Calculated properties

Formula, Symmetry, Case, experiment, Theory, Magnetic moment [μB/atom]
orthorhombic FeCoPdNi, "Pmmm, No. 47", +3% biaxial strain in the (100) plane, "unstrained Fe0.25Co0.25Ni0.25Pd0.25 (alloy, Fm-3m): saturation moment per atom 1.458 μB (50 K, isothermal magnetization curve)", PBE, 1.39